Simulation summary

UCuP2 (uranium copper phosphide) (I4/mmm) was studied in r²SCAN, where its volume equals 17 Å³ per atom. Within r²SCAN, the Ta-Nb-Tc compound TaNbTc2 (Fm-3m) is found to have a volume of 16 Å³ per atom. InF3 (indium fluoride) (R-3c) was studied in r²SCAN, where its volume equals 15 Å³ per atom. Experiment gives it a volume of 15.19 Å³/atom (diffraction). Within r²SCAN, G-phase Ta6Fe16Si7 is found to have a volume of 13 Å³ per atom. Cu2 Hg1 S2 Si1 Te2 (C2) was studied in r²SCAN, where its volume equals 23 Å³ per atom. the Ti-Nb-Rh compound Ti6NbRh5 (Immm) was studied in r²SCAN, where its volume equals 15 Å³ per atom. RuO3 (P6322) was studied in r²SCAN+rVV10, where its volume equals 10 Å³ per atom. Within PBEsol, rocksalt ThC (Fm-3m) is found to have a volume of 19 Å³ per atom. Within HSE06, SrV4O9 (strontium vanadium oxide) (P4/n) is found to have a volume of 14 Å³ per atom. As measured, it has a volume of 13.19 Å³/atom (diffraction). In3AlP4 (indium aluminum phosphide) (I-42m) was studied in r²SCAN, where its volume equals 24 Å³ per atom. Li5Hf3Se8 (P4332) was studied in r²SCAN+rVV10, where its volume equals 20 Å³ per atom. Mn6CoRu (P4/mmm) was studied in r²SCAN, where its volume equals 14 Å³ per atom. AlB2-type BaGa2 was studied in r²SCAN+rVV10, where its volume equals 28 Å³ per atom. Within r²SCAN, Nb2CoB2 (Immm) is found to have a volume of 11 Å³ per atom. the Sr-Ir-Al compound SrIr2Al3 (Cmcm) was studied in r²SCAN, where its volume equals 19 Å³ per atom. AuSeO3 (P-1) was studied in vdW-DF3-opt2, where its volume equals 16 Å³ per atom. Within r²SCAN, Fe3Al8 (C2/c) is found to have a volume of 14 Å³ per atom. Sr4Ni3C5 (C2/m) was studied in r²SCAN, where its volume equals 18 Å³ per atom. Within r²SCAN+U, Fe3B7O13I (R3c) is found to have a volume of 10 Å³ per atom. In the lab, Fe3B7O13I (F-43c) shows a volume of 9.52 Å³/atom (diffraction). Ca3Ga2O6 (I4/mmm) was studied in HSE06, where its volume equals 12 Å³ per atom. InGa3O6 (indium gallium oxide) (Cm) was studied in r²SCAN+rVV10, where its volume equals 11 Å³ per atom. the Ti-Zn-Ga compound Ti3Zn2Ga (P4/mmm) was studied in r²SCAN+rVV10, where its volume equals 15 Å³ per atom. Within r²SCAN, Zr4Zn2O (zirconium zinc oxide) (Pbam) is found to have a volume of 19 Å³ per atom. Within r²SCAN, the Ca-In compound CaIn (I4/mmm) is found to have a volume of 28 Å³ per atom.